Simulation summary

Crystal, Space group, System, Functional, Remark, Result, observed
anti-Ruddlesden–Popper Ca₄Bi₂O, -, "ε = +3% along [001], all other strain components zero", PBEsol, -, average nearest-neighbor distance 2.740 Å; shortest Bi–neighbor distance in the first coordination shell 3.306 Å; maximum first-shell bond length around bismuth 3.346 Å, -
orthorhombic Fe₄Co₃Pd, Cmmm, -, PBE, -, density of states N(E) averaged over approximately EF ± 0.2 eV 0.992 states/eV per atom; DOS spin polarization near EF -71.03 %; largest atomic spin magnetic moment 2.825 Bohr magnetons, -
rhombohedral SrMnOS, R3m, at a pressure of 4 GPa, PBE, -, volume 17 Å3/atom, -
tetragonal Li₂ClF, P4/mmm, under uniaxial strain of +1.5% in the [100] direction, HSE06@PBE, -, calculated minimum direct band gap 7.911 eV, -
ilmenite-type CoMnO₃, -, -1.6% isotropic strain within the (0001) plane, MACE-MPA-0 (machine-learned potential), not the ground state, strain-induced change in total energy 5.118 meV atom⁻¹; direction-averaged in-plane stress σip (positive for tension) -5.020 GPa, -
Ga4PAs2Sb, P3m1, -, r²SCAN, -, elastic tensor component C44 35.65 GPa; ν (Hill average) 0.239; empirical Vickers hardness estimate 6.491 GPa; longitudinal sound velocity vl (polycrystalline) 4.944 km s⁻¹; transverse acoustic velocity vT in polycrystalline form 2.897 km s⁻¹; θD from elastic constants 333.6 K, -
cubic CsKPdF₆, F-43m, -, PBEsol, -, D_calc 3.977 g cm⁻³; average nearest-neighbor distance 2.182 Å; a-axis lattice constant 8.686 Å; average distance from the Pd site to its 6 nearest neighbors 1.925 Å, -
antifluorite dilithium selenide, -, -, PBEsol, -, calculated band gap 2.8 eV, -
gallium(II) selenide, -, "nanosheet, uniaxial strain εxx = +1%, x ∥ shortest lattice vector", LDA, -, wavenumber of the lowest-lying optical phonon at the Brillouin zone centre (negative if imaginary) 54.11 cm-1, -
In4AlGaN3P3, P3m1, -, LDA, -, density of states N(E) averaged over approximately EF ± 0.4 eV 0.087 states/eV per atom, -
AlGaB2As4, P-42m, -, LDA, -, E_f 0.0 eV/atom, -
TiVO4, Pmn21, +4.5% shear strain between [001] and [100], PBEsol, -, largest atomic spin magnetic moment 0.627 Bohr magnetons; strain-induced change in total energy 5.001 meV atom⁻¹; stress in shear 2.212 GPa, -
Heusler TiAlRu₂, -, -, PBEsol, -, incompressibility 229 GPa, -
rhombohedral In₄GaAsSb₄, R-3m, -, AM05, doubtful: it includes the strain energy of another functional's geometry, E_f 0.0 eV/atom, -
orthorhombic In₂GaPAs₂, Immm, -, PBE, -, density of states N(E) averaged over approximately EF ± 0.2 eV 0.532 states/eV per atom, -
trigonal AlCu₂InO₄, P-3m1, -, r²SCAN+D3(BJ), -, electron effective mass 0.56 m0, -
rhombohedral Al₂CS, R3m, under uniaxial strain of +1% in the [11-20] direction, LDA, -, volume 15 Å3/atom, -
C11b niobium disilicide, -, -0.5% isotropic strain within the (001) plane, PET-OMat-S (machine-learned potential), -, volume 15 Å3/atom, unstrained NbSi2 (P6222): volume 14.60 Å³/atom (diffraction)
monoclinic Cu₂In₃, C2/m, -, r²SCAN, -, a-axis lattice constant 5.682 Å; lattice parameter b 3.227 Å; c-axis length 10.74 Å; D_calc 8.066 g cm⁻³; average nearest-neighbor distance 2.724 Å; angle between the a and c axes of the conventional cell 99.72 °, -
tetragonal aluminium arsenate, I-4, under uniaxial strain of -3% in the [001] direction, PBEsol, -, avg. transverse strain εT 1.114 %, -
monoclinic SnSiGe₂, Pm, [001]–[010] shear strain: +3%, LDA, -, calculated band gap 0.0 eV, -
monoclinic W₅S₆Se₄, Cm, -0.8% isotropic strain within the (001) plane, r²SCAN+D3(BJ), -, volume 19 Å3/atom, -
tantalum(IV) selenide, -, nanosheet, PBE, -, a-axis lattice constant 3.473 Å; average nearest-neighbor distance 2.614 Å; distance between the outermost atomic planes 3.355 Å; shortest Se–neighbor distance in the first coordination shell 2.614 Å; maximum first-shell bond length around selenium 2.614 Å, -
monoclinic WSSe, Cm, under uniaxial strain of +3% in the [010] direction, PET-OMAD-S+D3(BJ) (machine-learned potential), -, volume 18 Å3/atom, -